spinel Sn3N4 (Fd-3m): calculated and measured properties

Density. Calculations give 7.42 g/cm³ with r²SCAN, 7.167 g/cm³ with GGA-PBE, 7.659 g/cm³ with DFT-LDA, 7.51 g/cm³ with r²SCANh, 7.47 g/cm³ with r²SCAN+rVV10, 7.406 g/cm³ with GGA-PBEsol and 7.51 g/cm³ with HSE. In the lab it is 7.42 g/cm³ (γ, spinel).

Lattice constant a. Calculations give 9.139 Å with GGA-PBE, 9.009 Å with r²SCAN+D3, 9.206 Å with rVV10, 8.999 Å with HSE, 8.942 Å with DFT-LDA, 9.347 Å with vdW-DF2, 9.161 Å with BEEF-vdW, 8.996 Å with PBE0, 9.042 Å with GGA-PBEsol, 9.124 Å with optB88-vdW, 9.056 Å with vdW-DF-cx, 9.098 Å with rev-vdW-DF2, 9.046 Å with r²SCAN and 9.266 Å with BLYP. Experiment gives 9.037 Å (powder, neutron diffraction) and 9.033 Å (powder X-ray diffraction).

Bulk modulus. Calculations give 174 GPa with B3LYP, 187 GPa with r²SCAN, 199 GPa with PBE0, 126 GPa with vdW-DF2, 149 GPa with rVV10, 176.7 GPa with GGA-PBEsol, 197 GPa with HSE, 162 GPa with optB88-vdW, 167 GPa with vdW-DF3-opt2, 180.9 GPa with DFT-LDA, 171 GPa with PBEsol, Reuss's bound at 300 K, on the crystal relaxed again in that, 193 GPa with r²SCAN+D3, 159.1 GPa with GGA-PBE and 181 GPa with r²SCAN, Reuss's bound at 300 K. Measurements give 158 GPa (powder, high-pressure X-ray diffraction in argon).

Shear modulus. Calculations give 112 GPa with PBE0, 83.4 GPa with vdW-DF2, 89.65 GPa with vdW-DF-cx, 96 GPa with vdW-DF3-opt2, 98.34 GPa with GGA-PBEsol, 93.64 GPa with GGA-PBE, 91.3 GPa with revPBE, 102.7 GPa with PET-MAD-S 1.6 (machine-learned potential), 99.4 GPa with AM05, 120 GPa with r²SCAN0, 107 GPa with r²SCAN, 111.6 GPa with HSE, 78.67 GPa with MACE-MPA-0 (machine-learned potential) and 104 GPa with DFT-LDA. Experiment gives 64 GPa (γ, spinel, nanoindentation).

Band gap. Calculations give 1.44 eV with GLLB-SC, on the r²SCAN structure, 0.53 eV with AM05, 1.40 eV with GLLB-SC, 1.14 eV with LAK, 0.30 eV with GGA-PBE, 0.35 eV with vdW-DF3-opt2, 1.71 eV with HSE, 0.49 eV with DFT-LDA, 2.26 eV with PBEsol with ACBN0's U's, on the r²SCAN structure, 1.28 eV with mTASK, on the r²SCAN structure, 0.92 eV with r²SCAN, 0.82 eV with SCAN, 0.48 eV with GGA-PBEsol and 0.23 eV with PBE+D3(BJ). In the lab it is 1.55 eV (γ, spinel) and 1.6 eV (powder, soft X-ray absorption and emission spectroscopy).